First-principles data

We ran r2SCAN on the (11-20) surface of SnGe2Se2Te (P3m1) (6.2 Å film) and found that its electron affinity (EA) is 4.2 eV.

We ran MS2 on the 3C-silicon carbide(110) surface (H-capped slab of thickness 7.8 Å) and found that its electron affinity (EA) is 2.9 eV.

We ran r2SCAN on the GeSi3C3Sn(11-20) surface (P3m1, #156) (6.7 Å thick layer) and found that its electron affinity (EA) is 4.1 eV.

When a nanosheet of PbSnO2 (P4mm, #99) (number of layers: 2) is calculated with rev-vdW-DF2 (remark: doubtful), the electron affinity (EA) is 4.5 eV.

We ran HSE06@PBE on a nanosheet of skippenite (Bi2Se2Te) (R-3m, #166) (number of layers: 3) and found that its electron affinity (EA) is 4.6 eV.

We ran LDA on a nanosheet of aluminum trichloride (C2/m, #12) (1L) and found that its electron affinity (EA) is 2.4 eV.

When the (100) surface of InI (Cmcm) (7.1 Å film) is calculated with PBEsol, the electron affinity (EA) is 3.7 eV.

When a nanosheet of BiSbTe3 (P2_1/m, #11) (number of layers: 2) is calculated with PBEsol, the electron affinity (EA) is 4.4 eV.

We ran LDA on a sheet of PbO (P4/nmm) (4 layers) and found that its electron affinity (EA) is 3.0 eV.

When the chalcopyrite AIS(110) surface (8.4 Å thick layer) is calculated with revPBE, the electron affinity (EA) is 4.5 eV.

When a sheet of Sb2STe2 (R3m) (2 layers) is calculated with LDA (remark: doubtful), the electron affinity (EA) is 5.6 eV.

When the HgZnO2(11-20) surface (P3m1, #156) (6.8 Å thick layer) is calculated with PBEsol, the electron affinity (EA) is 5.1 eV.

We ran HSE06@PBE on the (110) surface of zinc-blende InP (F-43m) (12.6 Å film) and found that its electron affinity (EA) is 4.0 eV. When it is measured, the electron affinity is 4.4 eV ((110) face, derived from the photoelectric threshold).

When the (111) surface of alpha-Sn (Fd-3m) (7.5 Å film, hydrogen-capped) is calculated with PBEsol, the electron affinity (EA) is 4.4 eV.

When the Al2SbP(11-20) surface (R3m, #160) (8.2 Å thick layer) is calculated with PBEsol, the electron affinity (EA) is 4.3 eV.

When a nanosheet of Hf2N2IBr is calculated with revPBE (remark: doubtful), the electron affinity (EA) is 4.2 eV.